Calculated properties

Experiment gives unstrained SrTe (Fm-3m) a smallest direct gap of 3.6 eV (optical spectroscopy). rocksalt SrTe in Fm3̄m (+1.2% biaxial strain in the (111) plane) was studied in HSE06@PBE, where its calculated E_g equals 2.35 eV. When RuSi (P213) is measured, the band gap is 0.26 eV (electrical transport). Within DFT-PBE, B20 RuSi is found to have a calculated E_g of 0.22 eV. When LiCl (Fm-3m) is measured, the band gap is 9.4 eV (NaCl structure). B1 LiCl was studied in DFT-PBE, where its calculated E_g equals 6.43 eV. Within DFT (LDA), BeZnSeTe in P3m1 is found to have a calculated E_g of 1.34 eV. Experiment gives SnO2 (P42/mnm) a band gap of 3.5 eV (n-type electrode). tetragonal rutile SnO₂ (-0.8% biaxial strain in the (001) plane) was studied in DFT-r2SCAN, where its calculated E_g equals 1.80 eV. tetragonal CaC₂ (+1.5% uniaxial strain along [110]) was studied in DFT-PBEsol, where its calculated E_g equals 1.11 eV. Measurements on unstrained CuGaSe2 (chalcopyrite, I-42d) find a band gap of 1.65 eV (direct). CuGaSe2 in I-42d (on the lattice of CuInSe2) was studied in DFT-PBEsol, where its calculated E_g equals 0.00 eV. Measurements on Mg0.5Zn0.5O (alloy) find a band gap of 4.5 eV (film). Within GW (G₀W₀@PBE), MgZnO₂ in P4/mmm (+2.4% biaxial strain in the (001) plane) is found to have a calculated E_g of 3.03 eV.